Calculated properties

Calculations on Li2C2O2N8·4H2O (P-1, #2) with r²SCAN+rVV10 yield a bulk modulus B of 29 GPa. Calculations on ZnLa2N2 (I4/mmm, #139) with r²SCAN yield a bulk modulus B of 106 GPa. Calculations on Al6ScY5 (Immm, #71) with r²SCAN yield a bulk modulus B of 68 GPa. With r²SCAN+rVV10, we obtain for C14H9IN2 (P-1) a bulk modulus B of 13 GPa. Calculations on FeMn4Ge (Cmmm, #65) with r²SCAN yield a bulk modulus B of 105 GPa. With r²SCAN+rVV10, we obtain for Bi2Ca4S (I4/mmm, #139) a bulk modulus B of 41 GPa. With r²SCAN+U, we obtain for LaY3Ti4O12 (Pm) a bulk modulus B of 185 GPa. With r²SCAN, we obtain for spinel MgSc2Se4 (Fd-3m) a bulk modulus B of 63 GPa. Calculations on yttrium oxyselenide (P-3m1, #164) with r²SCAN yield a bulk modulus B of 118 GPa. With r²SCAN, we obtain for Ru3Ba4O10 (Cmce, #64) a bulk modulus B of 109 GPa. As measured, Ru3Ba4O10 (Cmce) has a bulk modulus of 113.3 GPa (X-ray diffraction to 5.4 GPa). With r²SCAN, we obtain for Rh5Sr6O15 (R32, #155) a bulk modulus B of 99 GPa. With r²SCAN, we obtain for Al3RbP6O20 (C222_1, #20) a bulk modulus B of 62 GPa.